Computed values

[r2SCAN+rVV10] WOCl3 (tungsten oxytrichloride) (space group P-1): formation energy = -1.5 eV/atom [experimental value: WOCl3 (phase not stated): formation enthalpy = -694.1 kJ/mol (single crystal)]
[DFT (PBE)] LiSbF6 (lithium hexafluoroantimonate) (space group R-3): formation energy = -2.5 eV/atom
[r2SCAN+rVV10] TlGeBr3 (space group Pnma): formation energy = -0.7 eV/atom
[DFT (PBE)] Sc3Zr2Sn3B (space group P63/mcm): formation energy = -0.6 eV/atom
[r2SCAN+U] Fe2P2O7 (ferrous pyrophosphate) (space group C2/c): formation energy = -2.2 eV/atom
[r2SCAN meta-GGA] Li3Mg2IrO6 (space group C2/m): formation energy = -2.1 eV/atom
[DFT (PBE)] Rb3NaSn4 (space group Cmcm): formation energy = -0.3 eV/atom
[r2SCAN meta-GGA] KMgIr4ZnAs2 (space group P4/mmm), spin-restricted: formation energy = -0.3 eV/atom
[DFT (PBE)] ThCoSbAs (space group P4/nmm): formation energy = -0.8 eV/atom
[r2SCAN meta-GGA] CaFe2Se4 (space group Cmmm): formation energy = -0.9 eV/atom
[r2SCAN meta-GGA] BaAgBS3 (space group P-6): formation energy = -1.1 eV/atom
[r2SCAN meta-GGA] Zr2Ni9Pt (space group P-4m2): formation energy = -0.4 eV/atom
[r2SCAN+rVV10] LiMnGeF7 (space group C2): formation energy = -2.9 eV/atom
[r2SCAN+rVV10] RbK5O2Cl2 (space group Amm2): formation energy = -1.6 eV/atom
[r2SCAN meta-GGA] MoBi2 (space group I4/mcm): formation energy = 0.4 eV/atom
[r2SCAN meta-GGA] LaMoN3 (space group Pbcm): formation energy = -1.0 eV/atom
[r2SCAN meta-GGA] LiTcN2 (space group P63/mmc): formation energy = -0.6 eV/atom
[r2SCAN+rVV10] ZnSi4P4Br2 (space group R-3m): formation energy = -0.4 eV/atom
[r2SCAN meta-GGA] GdNbN2 (space group R-3m): formation energy = -1.5 eV/atom
[r2SCAN+rVV10] MgTeO3 (space group R-3): formation energy = -1.9 eV/atom
[r2SCANh] Bi2MgO6 (magnesium bismuthate) (space group P-31m), spin-restricted: formation energy = -1.2 eV/atom
[DFT (PBE)] Ba2AuAlGe2 (space group Pmma): formation energy = -0.6 eV/atom
[r2SCAN meta-GGA] GaO(OH) (gallium oxyhydroxide) (space group Cm): formation energy = -1.7 eV/atom [experimental value: GaO(OH) (Pnma): formation enthalpy = -705.1 kJ/mol (powder, from solubility measurements and heat-capacity entropy)]
[HSEsol] LiYSe2 (space group R-3m): formation energy = -1.9 eV/atom
[vdW-DF-cx] MgCl2 (magnesium chloride) (space group Pa-3): formation energy = -2.0 eV/atom [experimental value: MgCl2 (CdCl2 type, R-3m): formation enthalpy = -640 kJ/mol (298 K)]
[r2SCAN meta-GGA] RbZnBi (space group P63/mmc): formation energy = -0.4 eV/atom
[r2SCAN meta-GGA] Ni2BeSi2P (space group R3m): formation energy = -0.4 eV/atom
[r2SCAN+D4] WO3 (tungsten trioxide) (space group R3): formation energy = -2.3 eV/atom [experimental value: WO3 (P21/c): formation enthalpy = -841 kJ/mol (298 K)]
[r2SCAN meta-GGA] RbMn2PPo (space group I4mm): formation energy = -0.7 eV/atom
[r2SCAN meta-GGA] Ag5Hg2O6 (space group C2/m): formation energy = -0.1 eV/atom
[r2SCAN+rVV10] Na2OsTaO6 (space group P21/c): formation energy = -2.2 eV/atom
[r2SCAN+U] MgMnSi2O6 (space group C2/c): formation energy = -2.9 eV/atom